crystal & space group & system & method & remark & result & measured \\
\hline
Zn$_{2}$N & P4$_{2}$/mnm, no. 136 & on the lattice of Co2N & DFT-PBEsol & - & 589 nm reflectivity 16.88 %; optical constant n at 589 nm 1.321; 589 nm extinction coefficient 0.985; optical constant n at 193 nm 2.022; 193 nm extinction coefficient 1.142 & - \\
Mo$_{2}$IrAg$_{2}$Pt$_{3}$ & Pmm2, no. 25 & - & vdW-DF-C09 & - & near-Fermi-level density of states (DOS, window half-width ≈ 0.2 eV) 0.956 states/eV per atom & - \\
TiSe$_{2}$ & P6$_{3}$mc, no. 186 & at 3 GPa & GFN1-xTB (tight binding) & doubtful: it relaxed to a cell whose proportions differ from the given one's by over 8% & V/N 19 A^3/atom & TiSe2 (P-3m1) at ambient pressure: volume 21.80 Å³/atom (diffraction) \\
Mg$_{3}$NiO$_{4}$ & Cmmm, no. 65 & - & r2SCAN+rVV10 & - & V/N 9 A^3/atom & - \\
MgGa$_{2}$SnN$_{4}$ & Pmm2, no. 25 & - & DFT-HSE06 & - & calculated E$_{g}$ 1.7 eV & - \\
SiH$_{8}$ & I-4m2, no. 119 & at 1 GPa & HSE06+D3 & - & crystallographic density D$_{x}$ 0.675 g/cm3; average nearest-neighbor distance 1.154 angstrom & - \\
C$_{2}$H$_{6}$Hg$_{2}$O$_{6}$Se$_{2}$ & C2/c, no. 15 & at 6 GPa & DFT (LDA) & - & m$_{h}$* (harmonic average over directions) 1.647 mₑ & - \\
Fe$_{3}$Sn & Pm-3n, no. 223 & - & DFT-r2SCAN & - & V/N 14 A^3/atom & Fe3Sn (P63/mmc): volume 13.98 Å³/atom (diffraction) \\
ZrMnGe & P-62m, no. 189 & spins up-up-down & DFT-PBEsol & - & near-Fermi-level density of states (DOS, window half-width ≈ 0.2 eV) 1.021 states/eV per atom; spin polarisation in the vicinity of the Fermi level -6.58 %; maximum local spin moment 2.249 μB; ΔE vs. the calculation with initially parallel spins 48.04 meV per Mn atom & - \\
Y$_{2}$Cu$_{2}$Al & Cmmm, no. 65 & - & DFT-r2SCAN & - & near-Fermi-level density of states (DOS, window half-width ≈ 0.2 eV) 0.622 states/eV per atom & - \\
CI$_{3}$F & Pnma, no. 62 & - & r2SCAN0 & - & calculated E$_{g}$ 3.7 eV & - \\
Cr2Pt3 & I4/mmm & - & WC & doubtful & net spin moment 0.2 μB/atom & - \\
Pt$_{3}$Al$_{5}$ & Cmmm, no. 65 & - & SevenNet-l3i5 (machine-learned potential) & - & V/N 15 A^3/atom & - \\
BSe & R-3m, no. 166 & at 2 GPa & HSE06+D3 & - & unit-cell edge length a 3.217 angstrom; lattice parameter c 20.61 angstrom; crystallographic density D$_{x}$ 4.845 g/cm3; average nearest-neighbor distance 1.873 angstrom; shortest bond length from Se to its first coordination sphere 2.068 angstrom; maximum first-shell bond length around selenium 2.068 angstrom & - \\
YPd$_{2}$P$_{2}$ & P4/nmm, no. 129 & - & WC & - & near-Fermi-level density of states (DOS, window half-width ≈ 0.2 eV) 0.287 states/eV per atom & - \\
Mg$_{2}$Al$_{2}$Se$_{3}$Te$_{2}$ & P-3m1, no. 164 & - & MGGAC & - & effective mass of electrons 0.35 mₑ & - \\